{"compound": "ordered Ga0.25In0.75N", "space_group": "P-43m", "method": "PBEsol+D3(BJ)", "remark": "without LO-TO splitting", "top optical phonon [cm-1]": 633}
{"compound": "GaIn2AlO6", "space_group": "R3", "system": "in the unit cell of ScIn2GaO6", "method": "GGA-PBE", "remark": "without LO-TO splitting", "top optical phonon [cm-1]": 563}
{"compound": "Sr2PH", "space_group": "P4/mmm", "method": "PET-MAD-S 1.6 (machine-learned potential)", "remark": "without LO-TO splitting", "top optical phonon [cm-1]": 875}
{"compound": "NbSiC2", "space_group": "P3m1", "method": "MACE-MPA-0 (machine-learned potential)", "remark": "without LO-TO splitting", "top optical phonon [cm-1]": 699}
{"compound": "Ca4P2O", "space_group": "I4/mmm", "method": "r2SCAN+rVV10", "remark": "without LO-TO splitting", "top optical phonon [cm-1]": 471}
{"compound": "AlGa3As2Sb2", "space_group": "Cm", "method": "r2SCAN meta-GGA", "remark": "without LO-TO splitting", "top optical phonon [cm-1]": 355}
{"compound": "ordered Sn0.5Ge0.5O2", "space_group": "Cmmm", "system": "[010] axis strained by +2.4%, remaining dimensions unchanged", "method": "PET-OMat-S (machine-learned potential)", "remark": "without LO-TO splitting", "top optical phonon [cm-1]": 711}
{"compound": "MnNiAs2", "space_group": "P-3m1", "method": "MACE-MPA-0 (machine-learned potential)", "remark": "not the ground state; doubtful: it relaxed to a cell whose proportions differ from the given one's by over 8%; without LO-TO splitting", "top optical phonon [cm-1]": 224}
{"compound": "Bi3Y4Sb", "space_group": "Pm-3m", "system": "strained +1.5% in shear between [110] and [001]", "method": "MACE-MPA-0 (machine-learned potential)", "remark": "without LO-TO splitting", "top optical phonon [cm-1]": 149}
{"compound": "PtBaSb", "space_group": "P-6m2", "method": "r2SCAN meta-GGA", "remark": "without LO-TO splitting", "top optical phonon [cm-1]": 173}
{"compound": "MnCuCl4", "space_group": "Cmmm", "method": "GGA-PBE", "remark": "doubtful: it relaxed to a cell whose proportions differ from the given one's by over 8%; without LO-TO splitting", "top optical phonon [cm-1]": 283}
{"compound": "Sc4AlN5", "space_group": "R-3m", "method": "PET-MAD-S 1.6 (machine-learned potential)", "remark": "without LO-TO splitting", "top optical phonon [cm-1]": 720}
{"compound": "titanium orthosilicate (TiSiO4)", "space_group": "Cmmm", "system": "under biaxial strain of +1% in the (010) plane", "method": "rigid-ion Morse (force field)", "remark": "without LO-TO splitting", "top optical phonon [cm-1]": 938}
{"compound": "VTi3Si3Ge", "space_group": "Pm", "method": "PET-OMat-S (machine-learned potential)", "remark": "without LO-TO splitting", "top optical phonon [cm-1]": 441}
{"compound": "SnGeSeTe", "space_group": "Pmm2", "system": "under biaxial strain of +1.5% in the (001) plane", "method": "GGA-PBEsol", "remark": "without LO-TO splitting", "top optical phonon [cm-1]": 153}
{"compound": "AlInSc2N4", "space_group": "P3m1", "method": "GGA-PBEsol", "remark": "without LO-TO splitting", "top optical phonon [cm-1]": 719}
{"compound": "GaInPAs", "space_group": "P3m1", "method": "PET-OMAD-S (machine-learned potential)", "remark": "without LO-TO splitting", "top optical phonon [cm-1]": 331}
{"compound": "Hg2Cd2S3Se", "space_group": "P3m1", "system": "under biaxial strain of -1% in the (10-10) plane", "method": "PET-OMat-S (machine-learned potential)", "remark": "without LO-TO splitting", "top optical phonon [cm-1]": 275}
{"compound": "gallium monoselenide (GaSe)", "system": "atomically thin sheet", "method": "MACE-MPA-0+D3(BJ) (machine-learned potential)", "remark": "without LO-TO splitting", "top optical phonon [cm-1]": 289}
{"compound": "Hf2N2Te", "space_group": "P-3m1", "method": "GGA-PBEsol", "remark": "without LO-TO splitting", "top optical phonon [cm-1]": 574}
{"compound": "Pb4InPdY2", "space_group": "P4/mmm", "method": "GGA-PBE", "remark": "without LO-TO splitting", "top optical phonon [cm-1]": 153}
{"compound": "Cd4SSeTe2", "space_group": "Pm", "method": "SevenNet-0 (machine-learned potential)", "remark": "without LO-TO splitting", "top optical phonon [cm-1]": 226}
{"compound": "CuPt-ordered In0.5Ga0.5P", "system": "1 GPa", "method": "GFN1-xTB (tight binding)", "remark": "without LO-TO splitting", "top optical phonon [cm-1]": 351, "lab value": "In0.5Ga0.5P (alloy, F-43m) at ambient pressure: highest zone-centre phonon 372 cm⁻¹ (infrared transmission)"}
{"compound": "BiCuCl4", "space_group": "C2/m", "method": "PET-OMat-S+D3(BJ) (machine-learned potential)", "remark": "without LO-TO splitting", "top optical phonon [cm-1]": 242}